r²SCAN gives VW₂MnB₄ (Pmm2) a bulk modulus K of 301 GPa.
r²SCAN predicts that LiAsO₃ (C2/c) has a bulk modulus K of 53 GPa.
r²SCAN gives GdBN₂ (R3̄c) a bulk modulus K of 165 GPa.
r²SCAN predicts that Ca2Al3Sn (R-3m) has a bulk modulus K of 55 GPa.
r²SCAN gives ThRu (Cmcm) a bulk modulus K of 120 GPa.
r2SCAN+rVV10 predicts that Na₂PbO₂ (Pbcn) has a bulk modulus K of 38 GPa.
r²SCAN predicts that PdSe (P42/mmc) has a bulk modulus K of 90 GPa.
When GaP (F-43m) is measured, the bulk modulus is 88.7 GPa. r2SCAN+rVV10 predicts that zincblende GaP (F4̄3m) has a bulk modulus K of 90 GPa.
r²SCAN gives Hf2TaMn3 (P63/mmc) a bulk modulus K of 107 GPa.
r²SCAN gives CaRu₂Si₂ (I4/mmm) a bulk modulus K of 125 GPa.
r2SCAN+U predicts that CrUO₄ (Pbcn) has a bulk modulus K of 194 GPa.
r²SCAN gives LaNi₂Si (Cmcm) a bulk modulus K of 112 GPa.